Computed values

formula	space group	functional	remark	result	experimental value
wurtzite HgS	P63mc	DFT (PBE)	doubtful	GH 15.05 GPa; Hill-averaged Young's modulus 41.02 GPa; C11 71.65 GPa; C12 43.93 GPa; C13 34.06 GPa; C33 81.81 GPa	-
Mg3ZnSi2O8	R-3m	MACE-MPA-0 (machine-learned potential)	-	GH 99.01 GPa; Hill-averaged Young's modulus 247.4 GPa; C11 295.9 GPa; C12 102.5 GPa; C13 90.00 GPa; C33 325.2 GPa	-
Be5Pt	F-43m	DFT (PBEsol)	-	GH 168.3 GPa; Hill-averaged Young's modulus 381.9 GPa; C11 410.5 GPa; C12 56.09 GPa; C44 162.6 GPa	-
SrCa2F6	P-3m1	SevenNet-l3i5 (machine-learned potential)	-	GH 33.44 GPa; Hill-averaged Young's modulus 87.48 GPa; C11 115.6 GPa; C12 53.46 GPa; C13 56.81 GPa; C33 118.7 GPa	-
CuPt-ordered In0.5Al0.5P	-	PBE+D3	-	GH 37.99 GPa; Hill-averaged Young's modulus 96.94 GPa; C11 129.8 GPa; C12 46.51 GPa; C13 38.49 GPa	-
Cu4SiCS6	C2	PET-OMat-S+D3(BJ) (machine-learned potential)	-	GH 20.25 GPa; Hill-averaged Young's modulus 54.75 GPa; Poisson's ratio (Voigt–Reuss–Hill average) 0.352; polycrystalline longitudinal sound velocity 4.765 km s⁻¹; vt (polycrystal) 2.280 km s⁻¹; Debye temperature (elastic) 295.2 K	-
ordered Si0.5Ge0.5	P63/mmc	MACE-MPA-0 (machine-learned potential)	-	GH 21.51 GPa; Hill-averaged Young's modulus 59.00 GPa; energy difference ΔE with respect to the Imm2 phase 337.5 meV/atom; Poisson's ratio (Voigt–Reuss–Hill average) 0.371; polycrystalline longitudinal sound velocity 4.809 km s⁻¹; vt (polycrystal) 2.174 km s⁻¹	-
titanium trialuminide	Pmm2	MACE-MPA-0 (machine-learned potential)	-	GH 45.61 GPa; Hill-averaged Young's modulus 117.8 GPa; energy difference ΔE with respect to the I4/mmm phase 168.5 meV/atom; Poisson's ratio (Voigt–Reuss–Hill average) 0.291; polycrystalline longitudinal sound velocity 6.827 km s⁻¹; vt (polycrystal) 3.708 km s⁻¹	TiAl3 (tI8, I4/mmm): shear modulus 93 GPa (polycrystal, average of single-crystal constants); TiAl3 (I4/mmm): Young's modulus 215 GPa, Poisson's ratio 0.196 (ultrasonic pulse echo)